DFT results

Crystal & Space group & System & Method & Remark & Result & observed \\
\hline
Hf1 O4 Sn1 & Cmmm & +1% uniaxial strain parallel to [001] & PBE0@PBE & - & calculated smallest direct gap 4.595 eV & - \\
Ru2 Si2 Y1 & I4/mmm & - & PBE & - & lowest optical phonon at the zone centre (negative if imaginary) 136.0 cm⁻¹ & - \\
Eu2 In3 Tb3 & P63/mcm & - & PBE+U & - & energy of formation -0.24 eV/atom & - \\
KAl4O6I & P6/mmm & - & r²SCAN & - & lowest optical phonon at the zone centre (negative if imaginary) -81.54 cm⁻¹ & - \\
O2 S1 Se1 Sr2 & Cc & (001)-plane biaxial strain: +1% & PBEsol & doubtful & hole mass (harmonic mean over directions) 1.475 m_e & - \\
Pb1 Sb2 Si1 & P3m1 & - & HSE06 & - & calculated band gap 0.00 eV & - \\
Nb1 O8 Ti3 & C222 & (001)-plane biaxial strain: -0.5% & MACE-MPA-0 (machine-learned potential) & - & energy relative to the unstrained cell 0.354 meV/atom; mean in-plane stress, positive in tension -0.925 GPa & - \\
alpha-cristobalite SiO2 & P41212 & +1% uniaxial strain along [110] & non-SCC DFTB (tight binding) & - & volume 13.7 Å³/atom & unstrained SiO2 (P41212): volume 14.40 Å³/atom (338 K, diffraction) \\
Hf3 O8 V1 & C2/m & - & PBEsol & - & volume 11.7 Å³/atom & - \\
Nb1 O1 S1 & Pmn21 & - & vdW-DF & doubtful: it includes the strain energy of another functional's geometry & energy of formation -1.77 eV/atom & - \\
Co2 Mg1 O3 & P3m1 & - & PET-OMat-S (machine-learned potential) & - & bulk modulus 120 GPa & - \\
B1 O4 P1 & I-4 & under 15 GPa pressure & PBEsol & - & volume 8.7 Å³/atom & B1 O4 P1 (P3121) at ambient pressure: volume 9.48 Å³/atom (diffraction) \\
β-quartz GeO2 & P6222 & - & PBEsol & - & volume 16.4 Å³/atom & GeO2 (P42/mnm): volume 9.26 Å³/atom (diffraction) \\
Ag1 Al1 As2 Ca1 & Pmmm & - & PBE+D4 & - & energy of formation -0.05 eV/atom & - \\
Ga1 N3 Y2 & I4/mmm & with the lattice vectors of Y2InN3 & PBEsol & - & shear modulus (Hill average) 91.82 GPa; Young's modulus (Hill average) 218.5 GPa; elastic constant C11 275.3 GPa; elastic constant C12 28.98 GPa; elastic constant C13 72.73 GPa & - \\
Ag1 Br3 Cl3 Cs2 In1 & Cmcm & - & r²SCAN & - & energy of formation -1.56 eV/atom & - \\
Ga1 In2 S2 Se2 & P3m1 & under 2 GPa pressure & optB88-vdW & - & calculated band gap 0.00 eV & - \\
zinc-blende SiGe & F-43m & - & SevenNet-l3i5 (machine-learned potential) & - & shear modulus (Hill average) 39.86 GPa; Young's modulus (Hill average) 102.4 GPa; energy relative to the Cm structure 17.72 meV/atom & - \\
RuAgCu & P3m1 & - & RPBE & doubtful & mean Fermi velocity 3.763 10⁵ m/s & - \\
P4 S5 Se1 & Cm & under 1 GPa pressure & PBE+D3(BJ) & - & lowest optical phonon at the zone centre (negative if imaginary) 66.30 cm⁻¹ & - \\
S1 Se5 Zn6 & Cm & - & LDA & - & energy of formation -0.72 eV/atom & - \\
ZrNbFe4 & F-43m & - & PBEsol & - & density of states within about 0.2 eV of the Fermi level 1.203 states/eV per atom; spin polarisation near the Fermi level -30.83 %; largest spin moment on one atom 1.631 μB & - \\
B7 Ga1 N4 P4 & Pmm2 & - & PET-MAD-S 1.6+D3(BJ) (machine-learned potential) & - & energy of formation -0.40 eV/atom & - \\
Ge1 Mo1 Pd1 & P4/nmm & with the lattice vectors of IrPdGe & LDA & - & density of states within about 0.2 eV of the Fermi level 0.828 states/eV per atom & - \\